DFT results

AsTe5 [Cmmm, No. 65] was studied in r2SCAN+rVV10, where its mean atomic volume equals 30.1 A^3/atom.
The F_i defect in Al2O7Si2 [P21/c, No. 14] was studied in r2SCAN, against HSE06's band edges, where its donor transition level below the conduction band minimum equals 5.25 eV, its acceptor transition level relative to the valence band maximum equals 1.91 eV and its ionisation energy of the defect's deepest level with respect to the closer band edge equals 1.91 eV.
CsPrF4 [Pnma] was studied in r2SCAN+rVV10, where its E_form equals -3.99 eV per atom.
Within r2SCAN, AsCa2N [I4/mmm, No. 139] is found to have a mean atomic volume of 21.6 A^3/atom.
Within r2SCAN+rVV10, FLi3Po [Pm-3m, No. 221] is found to have an elastic shear modulus of 30 GPa and a modulus of elasticity of 72 GPa.
Mg6TiO8 [P4332] was studied in HSE06, where its mean atomic volume equals 9.8 A^3/atom.
Co6Fe6Si5Te3 [P-6, No. 174] was studied in r2SCAN, where its mass per unit volume equals 6.88 g/cm3, its energy above the convex hull of competing phases equals 299 meV per atom, its atomisation energy per atom equals 4.36 eV per atom and its total density of states (TDOS) at E_F equals 0.48 per eV per atom.
In4Mo3Pd25 [Fm-3m, No. 225] was studied in r2SCAN, where its elastic shear modulus equals 52 GPa and its modulus of elasticity equals 142 GPa.
GaGe3Ti2 [Pmma, No. 51] was studied in r2SCAN, where its mass per unit volume equals 6.68 g/cm3, its energy above the convex hull of competing phases equals 4 meV per atom, its atomisation energy per atom equals 4.42 eV per atom and its total density of states (TDOS) at E_F equals 0.30 per eV per atom.
Within r2SCAN, GeO3Sn [R-3, No. 148] is found to have a mass per unit volume of 5.15 g/cm3, an energy above the convex hull of competing phases of 1 meV per atom and an atomisation energy per atom of 4.80 eV per atom.
AlBa2Cu4Si [P-3m1, No. 164] was studied in r2SCAN, where its E_form equals -0.26 eV per atom.
A (110) slab of Ag2BeSe4Si [I-4, No. 82] was studied in r2SCAN, where its surface energy γ equals 0.53 J m-2.
Within PBEsol ΔSCF, scaled to measurement, AlN3SiSr [Cc, No. 9] is found to have an estimated lowest 4f→5d absorption energy of Ce³⁺ of 2.94 eV.
Within r2SCAN+rVV10, Gd3NSe3 [Pnma, No. 62] (remark: the magnetic order is undecided) is found to have a total magnetic moment per atom of 1.00 Bohr magnetons per atom.
Within RPBE, a (103) slab of Bi2Ga2Sn [I4/mmm, No. 139] (remark: perhaps lowered by a distortion) is found to have a surface energy γ of 0.15 J m-2.
Bi7Gd17O36 [P3m1, No. 156] was studied in r2SCAN, where its calculated E_g equals 2.86 eV.